crystal & space group & case & method & remark & atomic volume [Å³/atom] & expt. \\
\hline
trigonal Al3PAsSb & No. 156 & - & PBE & - & 25 & - \\
orthorhombic NbMo & No. 65 & (100) biaxial strain, ε = +3% & PBEsol & - & 17 & - \\
hexagonal W2MoReS8 & No. 187 & - & GFN1-xTB (tight binding) & doubtful: it relaxed to a cell whose proportions differ from the given one's by over 8% & 17 & - \\
trigonal Hf3CN2 & No. 164 & - & PBE & - & 12 & - \\
SiO2 & P6222 & - & PBE+U & - & 14 & volume 13.23 Å³/atom (diffraction) \\
monoclinic FePtB & No. 8 & - & MACE-MPA-0 (machine-learned potential) & - & 11 & - \\
C & Fd-3m & +1.5% biaxial strain in the (001) plane & PBEsol & - & 6 & unstrained C (Fd-3m): volume 5.67 Å³/atom (293 K, diffraction) \\
cubic ordered Si0.375Ge0.625 & No. 215 & - & PBEsol & - & 22 & - \\
Sc8P3I3 & C2/m & -1.5% uniaxial strain along [001] & SevenNet-0 (machine-learned potential) & - & 24 & - \\
monoclinic CaZrCd4Sb4 & No. 10 & (001) biaxial strain, ε = -0.5% & PET-OMAD-S (machine-learned potential) & doubtful: it relaxed to a cell whose proportions differ from the given one's by over 8% & 26 & - \\
trigonal NaLiSO & No. 156 & under an applied pressure of 5 GPa & PBEsol+D3(BJ) & - & 14 & - \\
hexagonal protactinium nitride & No. 186 & - & MACE-MPA-0 (machine-learned potential) & - & 19 & - \\
cubic Sc2CaS4 & No. 227 & - & PET-OMAD-S+D3(BJ) (machine-learned potential) & - & 22 & Sc2CaS4 (Pnma): volume 20.63 Å³/atom (diffraction) \\
Al2O3 & R-3 & +0.8% biaxial strain in the (0001) plane & PBEsol & - & 9 & unstrained Al2O3 (R-3c): volume 8.47 Å³/atom (diffraction) \\
In & Im-3m & - & PBE & - & 28 & In (I4/mmm): volume 26.02 Å³/atom (diffraction) \\
CdSn3O4 & P4mm & - & optB88-vdW & - & 19 & - \\